Calculated properties

zircon-type AsEuO4 was studied in r2SCAN+rVV10, where its volume per atom equals 13.6 A^3/atom. Experimentally, it has a volume of 13.62 Å³/atom (295 K, diffraction).
CaF12Sb2 in R-3, no. 148 was studied in DD-r2SCANH with spin-orbit coupling, where its theoretical band gap equals 11.32 eV.